First-principles data

PBEsol run on beta-TeO3, +3% uniaxial strain along [0001] finished: volume per atom = 12 Å3/atom; vs experimental value: unstrained TeO3 (R-3c): volume 11.35 Å³/atom (diffraction)
MS-B86bl run on MgScCu2 [P6_3/mmc, no. 194] finished: volume per atom = 17 Å3/atom
PET-OMat-S (machine-learned potential) run on PbIn4P4Se [R3m, no. 160] finished: volume per atom = 29 Å3/atom
PET-OMAD-S (machine-learned potential) run on GaAlN2 [R3m], at 2 GPa finished: volume per atom = 11 Å3/atom
PBEsol run on LaTi2Ir2 [Fmmm, no. 69] finished: volume per atom = 20 Å3/atom
rMS-RPBEl run on LuCoIrGe2 [I-4m2, no. 119], +1.5% biaxial strain in the (001) plane finished: volume per atom = 16 Å3/atom
WC run on LiBeSb [P6_3mc, no. 186] finished: volume per atom = 17 Å3/atom; vs experimental value: volume 16.78 Å³/atom (diffraction)
r2SCAN+rVV10+SOC run on CdHg2ZnTe4 [P-4m2, no. 115], -1% biaxial strain in the (110) plane finished: volume per atom = 33 Å3/atom
r2SCAN run on Sr4CuAu [P4/mmm, no. 123] finished: volume per atom = 37 Å3/atom
HSE06 run on LiAgGa2S4 [I-42m, no. 121], +1.2% biaxial strain in the (001) plane finished: volume per atom = 21 Å3/atom
PBEsol run on K2MgGeCl6 [R-3, no. 148] finished: volume per atom = 25 Å3/atom
PBEsol run on MgHgSn2P4 [I-4, no. 82], +0.8% uniaxial strain along [001] finished: volume per atom = 25 Å3/atom